DFT results

compound; symmetry; case; method; remark; result; experiment
tetragonal ordered Mg₀.₂Cd₀.₈O; No. 82; -; r²SCAN; -; calculated smallest direct gap 0.683 eV; -
tetragonal CdNaO₄P; No. 82; -3% biaxial strain parallel to (100); DD-RSH-CAM; -; calculated smallest direct gap 8.425 eV; -
double perovskite Ba₂CdO₆W; No. 225; -; r²SCAN; -; volume per atom 14.6 Å3/atom; -
Ti2ZnGe; P4/mmm; -; PET-MAD-S 1.6 (machine-learned potential); -; ΔE_f -0.47 eV/atom; -
tetragonal ordered Hg₀.₇₅Zn₀.₂₅Se; No. 121; -; Stillinger-Weber (force field); -; "C44 25.03 GPa; VRH Poisson's ratio 0.332; longitudinal wave speed c_L in a polycrystal 3.295 km/s; polycrystalline transverse sound velocity 1.653 km/s; Debye characteristic temperature from elastic data 184.6 K"; -
monoclinic ordered InSb₀.₆As₀.₄; No. 5; -; SCAN+rVV10; -; volume per atom 31.7 Å3/atom; -
NbPtIn; F-43m; -; DFT-LDA; -; electron effective mass 0.12 mₑ; -
hexagonal Ca₂IN; No. 194; -; r²SCAN; -; "wavenumber of the lowest-lying optical phonon at the Brillouin zone centre (negative if imaginary) 52.33 cm-1; mean clamped-ion dielectric constant 5.163; direction-averaged n(0) 2.272; birefringence Δn (n_e − n_o) 0.011"; -
trigonal DyMn₂O₆; No. 162; -; SevenNet-0 (machine-learned potential); not the ground state; "G_H 58.76 GPa; polycrystalline Young's modulus (Hill) 154.4 GPa; C11 237.2 GPa; C12 109.2 GPa; C13 97.72 GPa; C33 177.8 GPa"; -
cubic Ba₂O₆SbSc; No. 225; +1.5% biaxial strain parallel to (001); N12; without LO-TO splitting; top zone-centre optical mode 738 cm-1; -
rhombohedral InTe; No. 160; -; HSE06+D3(BJ); -; calculated smallest direct gap 0.990 eV; InTe (I4/mcm): band gap = 0.22 eV (polycrystal, optical absorption)
tetragonal CuInTe₂; No. 122; uniaxial strain ∥ [100]: -1%; HISS; -; volume per atom 30.1 Å3/atom; unstrained CuInTe2 (I-42d): volume = 29.33 Å³/atom (diffraction)
Ca2HgZnS4; R3m; -; PET-MAD-S 1.6+D3(BJ) (machine-learned potential); -; wavenumber of the lowest-lying optical phonon at the Brillouin zone centre (negative if imaginary) 12.75 cm-1; -
orthorhombic GaLaOSe₂; No. 39; -; r²SCAN; -; electron effective mass 1.61 mₑ; -
YVO4; P4/nbm; -; GGA-PBEsol; -; "mass density 4.910 g/cm³; mean nearest-neighbor separation 1.834 angstrom; lattice constant a 5.405 angstrom; unit-cell parameter c 4.719 angstrom; average Y-site bond length (6 nearest neighbors) 2.351 angstrom"; YVO4 (zircon, I41/amd): density = 4.23 g/cm³ (single crystal)
rhombohedral BiNa₂O₆Ta; No. 146; at 2 GPa; r²SCAN; -; volume per atom 12.2 Å3/atom; -
Ti3AlB4; Pmmm; -; r²SCAN; -; electronic DOS in a window of about ±0.2 eV centered on the Fermi energy 0.381 states/eV per atom; -
trigonal ordered In₀.₅Al₀.₅N; No. 156; at 2 GPa; r²SCAN; without LO-TO splitting; top zone-centre optical mode 738 cm-1; -
tetragonal AsBr₂ISr₃; No. 123; -; r²SCAN; without LO-TO splitting; top zone-centre optical mode 157 cm-1; -
HfSn2GeO8; Immm; -; LAK; doubtful: it includes the strain energy of another functional's geometry; ΔE_f -2.40 eV/atom; -
MoNiGa; P-62m; on the lattice of TaNiGa; HSE; -; electronic DOS in a window of about ±0.2 eV centered on the Fermi energy 0.816 states/eV per atom; -
SrAlSi; P4/nmm; -; rev-vdW-DF2; -; volume per atom 23.5 Å3/atom; -
monoclinic HgSSeTe; No. 12; -; RS-DDH; -; calculated VBM–CBM gap 0.83 eV; -
rhombohedral LuNaTe₂; No. 166; -; LMBJ; -; hole eff. mass (directional harmonic avg.) 0.397 mₑ; -
rhombohedral CdO₆PbSb₂; No. 146; -; r²SCAN; doubtful; hole eff. mass (directional harmonic avg.) 4.285 mₑ; -
orthorhombic Al₃Hf₂Zr; No. 65; -; GGA-PBEsol; -; Debye characteristic temperature from elastic data 353.2 K; -
monoclinic CdCu₂SeSiTe₃; No. 8; -; GGA-PBEsol; doubtful: the gap is so narrow that the bands may be inverted; hole eff. mass (directional harmonic avg.) 0.129 mₑ; -
rhombohedral ordered Sc₀.₅Ga₀.₅N; No. 166; uniaxial strain ∥ [112̄0]: +2.4%; MACE-MPA-0 (machine-learned potential); -; "elastic strain energy 4.276 meV/atom; applied uniaxial stress (σ > 0 for tension) 5.220 GPa"; -
tetragonal BrLaSe; No. 129; -; DFT-LDA; -; wavenumber of the lowest-lying optical phonon at the Brillouin zone centre (negative if imaginary) 66.56 cm-1; -
monoclinic Bi₃La₃LuSb₃Y₂; No. 8; -; PET-OMAD-S (machine-learned potential); -; volume per atom 32.0 Å3/atom; -
4H-S₂Sn; -; strained +1.5% in shear between [11̄00] and [112̄0]; HSE06+D3; without LO-TO splitting; top zone-centre optical mode 372 cm-1; unstrained S2Sn (P-3m1): highest zone-centre phonon = 339 cm⁻¹ (single crystal, room-temperature far-infrared reflectivity)
trigonal ordered MoS₀.₇₅Se₀.₇₅Te₀.₅; No. 156; -; r2SCAN+rVV10; -; ΔE_f -0.50 eV/atom; -